Simulation summary

rev-vdW-DF2 run on monoclinic S in C2/c finished: hole mass (harmonic mean over directions) = 3.316 m_e
rSCAN run on monoclinic HgPbBaO₂Cl₂ in Cm (remark: doubtful: it includes the strain energy of another functional's geometry) finished: formation energy = -1.8 eV per atom
DFT-PBEsol run on InAl5As3Sb3 in P3m1 finished: lowest optical phonon at the zone centre (negative if imaginary) = 32.47 cm⁻¹
DFT-r2SCAN run on monoclinic Pt₄Sr₅ in C2/m, at the lattice parameters of Ca₅Pt₄ finished: mean distance to the nearest neighbour = 2.828 Å, mean distance from the Sr site to its first shell of neighbours = 3.075 Å
HSE12 run on monoclinic Ti₂Al₂O₇ in C2/c, +2.25% uniaxial deformation along [001] finished: calculated band gap = 6.0 eV
DFT-HSE06 run on BaSr2Hg4 in Immm finished: volume = 34 Å³ per atom
DFT (LDA) run on scheelite-type MoCaO₄ in I4₁/a, (001) plane strained biaxially by +1% finished: volume = 12 Å³ per atom; vs measured: unstrained MoCaO4 (I41/a): volume = 12.99 Å³/atom (298 K, diffraction)
DFT-r2SCAN run on monoclinic PdCo₃Te₈ in C2/m finished: density of states within about 0.4 eV of the Fermi level = 0.457 states/eV per atom